First-principles data

orthorhombic Ti2CoRuPt2Al2 [C222, orthorhombic] by DFT (PBEsol) → bulk elastic modulus 211 GPa
tetragonal intermetallic ZrIn3 [I4/mmm, tetragonal], (001)-plane biaxial strain: +2.4% by r2SCAN meta-GGA → lowest optical phonon frequency at Γ (imaginary shown as negative) 74.43 cm^-1
YN [P63/mmc] by TASK → theoretical lowest direct bandgap 2.028 eV; vs measured: YN (Fm-3m): smallest direct gap 1.45 eV (powder, optical absorption edge)
InGaAl2N4 [I-42m], -1.2% biaxial strain in the (001) plane by GW (G₀W₀@r2SCAN) → theoretical lowest direct bandgap 3.352 eV
KAu2PSe4 [I222], at 1.5 GPa by SOGGA → volume 25 Å^3/atom
CaZn7O8 [P3m1], +2.25% biaxial strain in the (10-10) plane by DFT (PBEsol) (remark: doubtful) → orientationally averaged electronic relative permittivity εr,∞ 4.905, orientationally averaged refractive index in the long-wavelength limit 2.215
tetragonal intermetallic Zr2TiAu [P4/mmm, tetragonal], (100)-plane biaxial strain: -0.8% by DFT (PBEsol) → volume 19 Å^3/atom
InGa2Al2N5 [R3m] by r2SCAN meta-GGA → volume 12 Å^3/atom
Be2Zn3S2Se3 [R3m] by SOGGA → volume 19 Å^3/atom
Y2H2O2SeS [Pm] by r2SCAN meta-GGA → ΔEf -2.2 eV per atom
tetragonal intermetallic Ru2AgNi [P4mm, tetragonal] by MS1 → ΔEf 0.3 eV per atom
orthorhombic InGaAlBSb4 [P222, orthorhombic] by DFT (PBEsol) → ΔEf 0.1 eV per atom
tetragonal intermetallic In4LaCd [P4/mmm, tetragonal] by HSE06 hybrid DFT → ΔEf -0.2 eV per atom
hexagonal intermetallic ScZr5 [P-62m, hexagonal] by PET-OMAD-S (machine-learned potential) → volume 23 Å^3/atom
monoclinic InAl2GaAsBi3 [Pm, monoclinic] by r2SCAN+D4 → volume 31 Å^3/atom
rhombohedral lanthanum zinc titanium oxide (La2ZnTiO6) [R-3, rhombohedral] by HSE06 hybrid DFT → theoretical band gap Eg 4.9 eV; vs measured: La2ZnTiO6 (P21/c): band gap 3.9 eV (powder, diffuse reflectance)
KB3S5 [P1] by DFT (PBEsol) → lowest optical phonon frequency at Γ (imaginary shown as negative) 66.70 cm^-1, orientationally averaged electronic relative permittivity εr,∞ 4.433, orientationally averaged refractive index in the long-wavelength limit 2.106
La2Al2TeSe3 [Pm], on the lattice of La2Ga2TeSe3 by r2SCAN meta-GGA (remark: without LO-TO splitting) → ω_max(Γ) 320 cm^-1
LaBi2O4Br [P4/mmm], +1.6% uniaxial strain along [100], other dimensions held by HSE06 hybrid DFT → theoretical band gap Eg 2.0 eV
trigonal strontium lanthanum silver silicide (SrLaAg2Si2) [P-3m1, trigonal] by SevenNet-l3i5 (machine-learned potential) → G_VRH 22.92 GPa, E_VRH 60.19 GPa, C11 105.2 GPa, C12 54.16 GPa, C13 38.85 GPa, C33 51.88 GPa
tetragonal BaB2C2 [I4/mcm, tetragonal] by PET-OMAD-S (machine-learned potential) → ΔEf -0.2 eV per atom
La2Zr2O7 [Fd-3m] by MACE-MPA-0 (machine-learned potential) → volume 15 Å^3/atom; vs measured: volume 14.35 Å³/atom (diffraction)
monoclinic ordered SrHf0.5Zr0.5O3 [Pm, monoclinic] by DFT (PBEsol) → Debye temperature derived from elastic moduli 314.3 K
orthorhombic intermetallic MgMnPt2 [Pmmm, orthorhombic] by DFT (PBEsol) → bulk elastic modulus 164 GPa